Calculated properties

When HgTe in Pm-3n is calculated with r2SCAN meta-GGA, the calculated Eg is 0.00 eV. Experimentally, HgTe (zincblende, F-43m) has a band gap of 0.0 eV (298 K, zero-gap, direct).

When Pd3Pb2S2 in R-3m is calculated with r2SCAN meta-GGA, the density is 9.09 g cm⁻³, the atomisation energy per atom is 3.89 eV/atom and the electronic density of states at the Fermi level N(EF) is 0.26 per eV per atom. When Pd3Pb2S2 (laflammeite, monoclinic) is measured, the density is 9.41 g/cm³ (natural mineral, calculated from X-ray cell).

We ran r2SCAN meta-GGA on SrCaAu2Ge2 in No. 187 and found that its V/N is 22.6 Å³ per atom.

When La3Os in No. 62 is calculated with r2SCAN meta-GGA, the V/N is 31.4 Å³ per atom.

We ran r²SCAN+D4 on ThTe2I2 in No. 12 and found that its V/N is 41.0 Å³ per atom. In experiments on ThTe2I2 (C2/m), the volume is 39.44 Å³/atom (diffraction).

When Fe2TiSi in Fm-3m is calculated with r2SCAN meta-GGA, the modulus of elasticity in shear is 171 GPa and the Young's modulus E is 419 GPa.

We ran r²SCAN+U on maricite sodium manganese orthophosphate and found that its enthalpy of formation is -2.48 eV/atom.

We ran DFT (PBE) on YBe2F7 in No. 65 and found that its enthalpy of formation is -3.58 eV/atom.

When CuVF8 in No. 12 is calculated with r²SCAN+U, the largest site-resolved magnetic moment is 1.16 Bohr magnetons, the magnetization is 0.00 T and the energy by which FM order is favored over the best competing order is -144.1 meV per magnetic atom.

We ran r²SCAN+rVV10 on CaHfMoO6 in No. 18 and found that its density is 5.92 g cm⁻³, its E_compound − E_competing phases is 62 meV per atom and its atomisation energy per atom is 6.64 eV/atom.

When CaGeOsO5 in C2/c is calculated with r2SCAN meta-GGA, the enthalpy of formation is -1.94 eV/atom.

When HgCdS2 in P3m1 is calculated with r²SCAN+rVV10, under hydrostatic pressure, the bulk modulus from hydrostatic compression is 62 GPa.